LiTaTeO6 [P-31c] / DD-RSH-CAM with spin-orbit coupling / computed difference between the lowest direct and fundamental band gaps (E$_{dir}$ − E$_{g}$) in DD-RSH-CAM 0.13 eV
scandium bismuth sulfide Sc$_{4}$BiS$_{2}$ [Cmcm, No. 63] / Eliashberg theory (on r2SCAN's linear response, with PBEsol's spin-orbit correction) / r2SCAN electronic specific heat coefficient γ, including any spin-orbit correction 7.74 mJ/(mol K²) / superconducting transition temperature from anisotropic Eliashberg theory in r2SCAN, including any correction for spin-orbit coupling 0.0 K / electron-phonon coupling constant λ 0.28 / superconducting critical temperature T$_{c}$ from the isotropic Eliashberg equations 0.0 K / λ × mean-squared phonon energy from r2SCAN (SOC correction included, if any) 127 meV² / logarithmic average phonon frequency ω$_{log}$ in r2SCAN, including any spin-orbit correction 15.8 meV
SrAg2Si2 [I4/mmm] / r2SCAN / B$_{0}$ 78 GPa
sodium erbium titanium oxide NaErTi$_{2}$O$_{6}$ [Pmn2$_{1}$, No. 31] / r2SCAN+rVV10 (remark: 4f moments left out) / magnetic moment per atom 0.00 μB per atom
hafnium nickel antimonide Hf$_{3}$Ni$_{3}$Sb$_{4}$ [I-43d, No. 220] / PBEsol / B$_{0}$ 139 GPa
Zr$_{8}$C$_{4}$N$_{3}$ [C2/m, No. 12] / r2SCAN+rVV10 / magnetic moment per atom 0.00 μB per atom
cobalt iron oxide Co$_{2}$FeO$_{4}$ [Imma, No. 74] / HSE06, on the structure from r2SCAN+U, of the electrons alone, at long wavelengths / optical anisotropy Δn 0.069 / RI 2.339
gallium bismuth arsenide Ga$_{8}$BiAs$_{7}$ [F-43m, No. 216] / r2SCAN+rVV10 / B$_{0}$ 69 GPa
lithium palladium silicide Li$_{2}$Pd$_{2}$Si [Fddd, No. 70] / r2SCAN+rVV10 / formation energy from the elements -0.60 eV/atom
HP-Bi2O3 [P31c] / AMSET (on r2SCAN's bands) / electron mobility (μ$_{e}$) in the PD 65.2 cm²/Vs / hole mobility in the photodiode 6.1 cm²/Vs
spinel Mg$_{2}$GeO$_{4}$ / Boltzmann equation in r2SCAN / relative coherence contribution to the lattice thermal conductivity at 300 K (BTE, r2SCAN) 2.00 % / ratio of maximum to minimum directional lattice thermal conductivity at 300 K from the Boltzmann transport equation with the r2SCAN functional 1.00 / smallest eigenvalue of the κ$_{L}$ tensor at 300 K (r2SCAN-BTE) 34.30 W/(m K) / average phonon broadening relative to mode frequency at 300 K from the BTE with the r2SCAN functional 0.80 % / isotropic average of the lattice thermal conductivity tensor at 300 K (Boltzmann transport, r2SCAN meta-GGA) 34.30 W/(m K) / r2SCAN orientationally averaged lattice thermal conductivity κ$_{lat}$ for 20 nm grains at 300 K 9.2 W/(m K)
gallium telluride Ga$_{2}$Te$_{5}$ [I4/m, No. 87], temperature: 300 / HSE06 / largest principal value of the lattice thermal conductivity tensor at 300 K (HSE06, phonon BTE) 3.20 W/(m K) / isotopically pure mean κ$_{L}$ at 300 K (HSE06, BTE) 2.24 W/(m K) / four-phonon scattering rate normalized to the total rate for heat-carrying phonons at 300 K (BTE at the HSE06 level) 9.5 % / phonon mean free path at which the normalized cumulative κ$_{L}$ reaches 0.5 (BTE with HSE06, T = 300 K) 35.1 nm / κ$_{ph}$(300 K) along a from HSE06 Boltzmann transport calculations 1.72 W/(m K) / κ$_{lat}$ along the b axis at 300 K from the phonon Boltzmann equation in HSE06 1.72 W/(m K)
Ba$_{2}$NdSbO$_{6}$ [R-3, No. 148] / r2SCAN / formation energy from the elements -2.86 eV/atom
EuGe2-type BaSi$_{2}$ / r2SCAN with the coupling to phonons / r2SCAN electronic specific heat coefficient γ, including any spin-orbit correction 2.67 mJ/(mol K²)
sodium thallium sulfide NaTlS$_{3}$ [Cm, No. 8] / the Wannier-Mott model (on r2SCAN's masses and permittivity) (remark: by the Wannier-Mott model) / computed binding energy of the exciton associated with the optical gap 0.12 eV
molybdenum telluride MoTe$_{2}$ [R3m, No. 160], temperature: 900, bands: hse06, doping: 21 / Boltzmann transport at a constant relaxation time (r2SCAN's bands fitted to HSE06's, with spin-orbit coupling) / thermoelectric power for 10²¹ electrons/cm³ at 900 K assuming a constant relaxation time -129 μV K⁻¹ / inertial (conductivity) effective mass at 10²¹ electrons/cm³ and 900 K 0.63 m_0 / Fermi surface complexity factor at an electron concentration of 10²¹ cm⁻³ and 900 K 4.2 / n-type PF_max (900 K, τ = 10 fs) 74.6 μW/(cm K²) / n-type PF_max (best axis, 900 K, τ = 10 fs) 94.5 μW/(cm K²) / thermoelectric power factor (PF) anisotropy ratio, best/worst axis, with electron doping optimized for the best axis (T = 900 K) 1.5
lanthanum indium antimonide La$_{2}$InSb$_{4}$ [P-4m2, No. 115] / PBEsol / density 7.02 g/cc / signed distance to the hull of all other phases (positive above) -6 meV/atom / DOS at the Fermi level 0.28 per eV per atom
Tb$_{3}$As$_{2}$S [Immm, No. 71], (010)-oriented surface / r2SCAN+rVV10 / work function 3.00 eV
GaTiF6 [P-1] / HSE06, on the structure from r2SCAN+U / electronic dielectric constant 2.23
huntite-type GdGa$_{3}$(BO$_{3}$)$_{4}$, (10-11)-oriented surface / r2SCAN / surface energy 0.90 J/m2
ZnGa$_{2}$GeN$_{4}$ [I-42m, No. 121] / r2SCAN / maximum thickness-mode coupling k_t² for longitudinal bulk acoustic waves 0.5 % / highest longitudinal piezoelectric charge constant 1.4 pC/N / e$_{33}$,max 0.43 C m⁻² / maximum e$_{31}$,f 0.38 C m⁻² / g$_{33}$,max 15.5 mV m/N / (e$_{31}$,f²/ε)_max 1.6 GPa
calcium manganese oxide Ca$_{5}$MnO$_{6}$ [C2/m, No. 12] / r2SCAN+U (remark: without scattering by spins) / r2SCAN+U phonon thermal conductivity in the a direction at 300 K from Boltzmann transport theory 4.78 W/(m K) / b-axis lattice thermal conductivity κ$_{l}$ at T = 300 K from Boltzmann transport theory at the r²SCAN+U level 6.93 W/(m K) / c-axis lattice thermal conductivity at 300 K from the Boltzmann transport equation with r2SCAN+U 5.19 W/(m K) / maximum directional κ$_{L}$ at 300 K from the r2SCAN+U phonon Boltzmann transport equation 6.93 W/(m K) / average κ$_{L}$ at 300 K without isotope scattering (r2SCAN+U, phonon BTE) 5.69 W/(m K)
lanthanum telluride LaTe [P6$_{3}$/mmc, No. 194] / r2SCAN+rVV10 / atomic volume 34.5 A^3/atom; vs lab value: LaTe (Fm-3m): volume 33.22 Å³/atom (diffraction)
strontium gallium nitride Sr$_{2}$GaN [Pnma, No. 62] / r2SCAN / modulus of elasticity in shear 29 GPa / Young's modulus 70 GPa
barium zirconium oxide Ba$_{4}$Zr$_{3}$O$_{10}$ [I4/mmm, No. 139] / DD-r2SCANH with spin-orbit coupling / offset of the lowest direct gap above the band gap computed with DD-r²SCANH 0.16 eV
Ti3SiN2 [P63/mmc], (10-11) surface / r2SCAN / surface energy 1.91 J/m2
Lu2Si2O7 [C2/m] / r2SCANh, of the electrons alone, at long wavelengths / optical anisotropy Δn 0.058 / RI 1.735; vs lab value: Lu2Si2O7 (C2/m): refractive index 1.74 (Ce-doped)
Cu$_{2}$ZnSiSeS$_{3}$ [Pc, No. 7] / r2SCAN / modulus of elasticity in shear 37 GPa / Young's modulus 96 GPa
lithium zinc indium telluride LiZn$_{2}$InTe$_{4}$ [I-42m, No. 121], (102)-oriented surface / r2SCAN+rVV10 / surface energy 0.44 J/m2
molybdenum fluoride MoF$_{3}$ [R-3c, No. 167], (01-12)-oriented surface / r2SCAN+U (remark: may be polar) / surface energy 1.10 J/m2
lead lanthanum chloride Pb$_{2}$La$_{4}$Cl$_{3}$ [P-3m1, No. 164] / r2SCAN / intrinsic coherence length ξ$_{0}$ from r²SCAN 1012 nm / defect-free London length λ$_{L}$ with the r2SCAN functional 131 nm / λ⟨ω²⟩ (r2SCAN) 56 meV² / ω$_{log}$ (r2SCAN) 9.4 meV
Co2NdGe2 [I4/mmm, tetragonal] / PBEsol / modulus of elasticity in shear 76 GPa / Young's modulus 192 GPa